First-principles data

| crystal | symmetry | method | result | measured |
|---|---|---|---|---|
| Sr2MnTeO6 | I4/m | r2SCAN+U | hydrostatic pressure coefficient of the energy gap -9.7 meV/GPa; calculated ∂Eg/∂(ln V) 1.31 eV; calculated volume deformation potential of the minimum direct band gap 1.30 eV; d ln M/d ln V 0.08; bulk modulus B 135 GPa | - |
| YInMo₂O₈ | P-3m1 | r2SCAN+U | hydrostatic pressure coefficient of the energy gap -293 meV/GPa; calculated ∂Eg/∂(ln V) 9.14 eV; calculated volume deformation potential of the minimum direct band gap 9.14 eV; bulk modulus B 31.2 GPa | - |
| ZnO | P3m1 | r2SCAN meta-GGA | hydrostatic pressure coefficient of the energy gap 9.7 meV/GPa; calculated ∂Eg/∂(ln V) -1.45 eV; calculated volume deformation potential of the minimum direct band gap -1.45 eV; bulk modulus B 150 GPa | ZnO (P63mc): pressure slope of the gap = 24.7 meV/GPa; ZnO (hexagonal, P63mc): bulk modulus = 143.5 GPa (single crystal, 293 K, Reuss value from single-crystal elastic constants) |
| iron(II) oxide (FeO) | C2/c | r2SCAN+U | hydrostatic pressure coefficient of the energy gap 26.9 meV/GPa; calculated ∂Eg/∂(ln V) -4.27 eV; calculated volume deformation potential of the minimum direct band gap -4.37 eV; d ln M/d ln V 0.10; bulk modulus B 159 GPa | FeO (B1 (NaCl type), Fm-3m): bulk modulus = 146 GPa (300 K, nonstoichiometric FexO, hydrostatic compression, pressure derivative 4, diamond-anvil synchrotron XRD) |